formula; symmetry; case; method; remark; magnetic moment per atom [μB per atom]; experiment
NdAlO3; R-3c; -; DFT-PBEsol; -; 0.60; -
Rb4MoS4; P-43m, cubic; -; HSE06@PBE; -; 0.22; -
Fe2CoPd; P4/mmm, tetragonal; -; DFT-PBEsol; -; 1.89; -
Mn2CoAu(110) slab; P4/mmm, tetragonal; 4.2 Å film; DFT-PBEsol; not the ground state; 2.32; -
NiPt; C2/m, monoclinic; -; DFT-PBE; -; 0.55; Ni0.5Pt0.5 (alloy, Fm-3m): saturation moment per atom = 0.22 μB (average moment per atom)
MgCu2O3(010) slab; Pmmn, orthorhombic; 4.8 Å film; DFT-PBE; doubtful; 0.17; -
Co2Pd; P-3m1, trigonal; -; DFT-PBE; -; 1.26; -
CoCu; P-6m2; -; DFT-PBE; -; 0.76; -
VSe; -; (11-20) film, about 7 Å thick; DFT-PBE; not the ground state; 1.06; -
VSnS4; P2/m, monoclinic; 2D sheet, 1 layer; DFT (LDA); -; 0.11; -
L12 Fe3Pd; -; -; vdW-DF; -; 2.09; -
MnNiP; Pnma, orthorhombic; -; DFT (LDA); -; 0.58; -
CoNiCu; Imm2, orthorhombic; -; optB88-vdW; -; 0.73; -
MnAu2Al; Fm-3m, cubic; -; RPBE; -; 0.98; saturation moment per atom = 0.775 μB
CdCl2-type NiCl2; R-3m, rhombohedral; 2D sheet, 4 layers; DFT-PBE; -; 0.67; -
MnFe2O4; Fd-3m; -; DFT-PBE; -; 1.00; saturation moment per atom = 0.714 μB (spinel)